Calculated properties

Na₂CrCl₄ (P2₁/c, monoclinic) | r2SCAN+U | maximum spin polarization of the current over all directions: 0.0 % | maximum altermagnetic splitting ΔE_max: 0.00 eV | mean altermagnetic spin-splitting energy ⟨ΔE⟩: 0.000 eV | energy of the lowest non-altermagnetic order relative to the lowest altermagnetic order: -1.8 meV per magnetic atom
MgMn₆Ge₆ (Cmmm, orthorhombic) | r²SCAN (remark: the magnetic order is undecided) | net magnetization: 0.00 μ_B/atom; vs experiment: MgMn6Ge6 (P6/mmm): saturation moment per atom 0.9385 μB (polycrystal, in a saturating field, 5 K, magnetisation at 9 T)